First-principles data

| Formula | Symmetry | System | Method | Remark | net spin moment [μ_B/atom] | experiment |
|---|---|---|---|---|---|---|
| Mo2Re2S3Te5 | P3m1 | - | DFT (LDA) | - | 0.00 | - |
| Ni2In-type Mn2Sn | - | ferromagnetic (11-20) sheets with alternating magnetization | vdW-DF-C09 | - | 0.00 | Mn2Sn (P63/mmc): saturation moment per atom 0.9 μB |
| cubic potassium hexachlororhenate(IV) | - | - | PBEsol+SOC | not the ground state | 0.32 | - |
| Ce2Pt4Sn3Zn | P-4m2 | - | DFT (PBEsol) | - | 0.16 | - |
| AsNiO2 | P1 | ferromagnetic | hybrid DFT (HSE06) | - | 0.25 | - |
| AuCrPPt4 | P4/mmm | keeping the CrPt4CoP lattice | DFT (PBEsol) | - | 0.53 | - |
| Cd4GdLa3Pd8 | R-3m | - | LDA (VWN) | - | 0.44 | - |
| C6CrSi4Zr | Pmm2 | - | r2SCAN+SOC | - | 0.16 | - |
| AuCoNa2O4 | Pm | pressurized to 2 GPa | DD-r2SCANH | - | 0.00 | - |
| Cu3Fe6Ni2Pd | P4/mmm | -0.75% equibiaxial strain in (001) | DFT (r2SCAN) | - | 1.59 | - |
| Co2IrNi | P4/mmm | - | SOGGA11 | - | 1.11 | - |
| L10 FeNi | P4/mmm | sheared by +1.12% between the [100] and [001] axes | DFT (LDA) | - | 1.53 | unstrained Fe0.5Ni0.5 (alloy, Fm-3m): saturation moment per atom 1.65 μB (magnetisation) |
| inverse Heusler CoFe2Ge | - | -1% equibiaxial strain in (110) | DFT (PBEsol) | - | 1.24 | unstrained CoFe2Ge (F-43m): saturation moment per atom 1.35 μB (polycrystal, 5 K, SQUID magnetometry at 5 T) |
| Ag4V | C2/m | - | DFT (r2SCAN) | - | 0.00 | - |
| FePd8 | I4/mmm | ferromagnetic (101) sheets with alternating magnetization | DFT (PBEsol) | - | 0.00 | - |
| IrMn3RhSe8 | Cm | - | DFT (PBEsol) | not the ground state | 0.84 | - |
| Mn3Pt5 | P2/m | -0.5% equibiaxial strain in (001) | hybrid DFT (HSE06) | - | 0.00 | - |
| UPd2Al3 | P6/mmm | - | hybrid DFT (HSE06) | not the ground state | 0.45 | - |
| Cr3Sn | Pm-3n | on the lattice of Cr3Al | AM05 | - | 0.00 | - |
| FeMn | P-6m2 | 64% unlike-species pairs, P-6m2 ordering | EV93 | - | 3.11 | - |
| Eu2Ni3 | P-3m1 | - | PBEsol+SOC | - | 2.76 | - |
| Mn2Pt3 | I4/mmm | - | DFT (PBEsol) | not the ground state | 1.65 | - |
| Cd4MnS4Se | I-4 | spins alternating (001) planes | DFT (r2SCAN) | - | 0.00 | - |
| MnNi10 | C2/m | uniaxial [010] strain of +3.6%, laterally clamped | vdW-DF2 | - | 0.80 | - |